{"formula": "NaSr4B3N6", "sg": "Im-3m, No. 229", "xc": "PET-OMat-S (machine-learned potential)", "mean atomic volume [Å3/atom]": 15.7, "experiment": "volume 15.48 Å³/atom (diffraction)"}
{"formula": "Ta3Li2", "sg": "I4/mmm, No. 139", "xc": "PET-OMat-S (machine-learned potential)", "Voigt–Reuss–Hill shear modulus [GPa]": 26.08, "Young's modulus (Voigt–Reuss–Hill average) [GPa]": 66.68, "elastic stiffness coefficient c11 [GPa]": 110.3, "elastic stiffness coefficient c12 [GPa]": 53.30, "elastic stiffness coefficient c13 [GPa]": 30.97, "elastic stiffness coefficient c33 [GPa]": 49.60}
{"formula": "ScZr3Ge2", "sg": "P-4m2, No. 115", "xc": "DFT (r2SCAN)", "formation enthalpy [eV per atom]": -0.72}
{"formula": "Ba2AuO2Cl", "sg": "R-3m, No. 166", "case": "(11-20)-plane biaxial strain: +2%, cell clamped out of plane", "xc": "DFT-PBEsol", "theoretical E_g (direct) [eV]": 2.265}
{"formula": "AgNaSn2F6", "sg": "R3, No. 146", "xc": "SCAN+rVV10", "theoretical E_g (direct) [eV]": 3.464}
{"formula": "AuAgIn2", "sg": "Pm, No. 6", "xc": "N12", "mean atomic volume [Å3/atom]": 20.5}
{"formula": "Y4Ge2N", "sg": "I4/mmm, No. 139", "xc": "DFT (LDA)", "D(E) averaged from about 0.2 eV below to about 0.2 eV above E_F [states/eV per atom]": 0.743}
{"formula": "NbAu2", "sg": "I4/mmm, No. 139", "xc": "BLYP", "lowest zone-center optical phonon frequency (negative if imaginary) [cm⁻¹]": 112.3}
{"formula": "BeCu2SnTe4", "sg": "I-4, No. 82", "xc": "hybrid DFT (HSE06)", "theoretical band gap E_g [eV]": 0.89}
{"formula": "tetragonal zirconia", "xc": "RPA@r2SCAN", "formation enthalpy [eV per atom]": -3.67, "experiment": "ZrO2 (phase not stated): formation enthalpy -1097.5 kJ/mol (single crystal, 298.15 K, combustion calorimetry)"}
{"formula": "YAg2Zn2", "sg": "I4/mmm, No. 139", "xc": "PBEsol+U", "theoretical band gap E_g [eV]": 0.00}
{"formula": "NaHSe (sodium hydrogen selenide)", "sg": "P2_1/m, No. 11", "xc": "AM05", "harmonic average of the effective mass of holes over crystal directions [m0]": 0.600, "Voigt–Reuss–Hill shear modulus [GPa]": 7.60, "Young's modulus (Voigt–Reuss–Hill average) [GPa]": 19.92, "Poisson's ratio (Hill)": 0.311, "aggregate compressional wave velocity V_P [km/s]": 3.089}
{"formula": "B2 rhodium aluminide", "xc": "rVV10", "formation enthalpy [eV per atom]": -1.05, "experiment": "formation enthalpy -212.7 kJ/mol (powder, direct synthesis calorimetry)"}
{"formula": "Ga2BN2P", "sg": "Imm2, No. 44", "xc": "DD-r2SCANH", "theoretical band gap E_g [eV]": 2.38}
{"formula": "Na2POF5", "sg": "Imm2, No. 44", "xc": "SevenNet-0 (machine-learned potential)", "mean atomic volume [Å3/atom]": 15.2}
{"formula": "CsRbNaAlH6", "sg": "F-43m", "case": "+1% biaxial strain in the (001) plane, other dimensions held", "xc": "DFT-PBEsol", "static dielectric constant κ": 9.0}